Li2SO4·H2O (P2_1, #4) by vdW-DF-cx => formation enthalpy -1.68 eV/atom; vs experimental value: formation enthalpy = -1736 kJ/mol for Li2H2SO5, or -1.799 eV/atom (298.15 K, National Bureau of Standards evaluation of thermochemical measurements)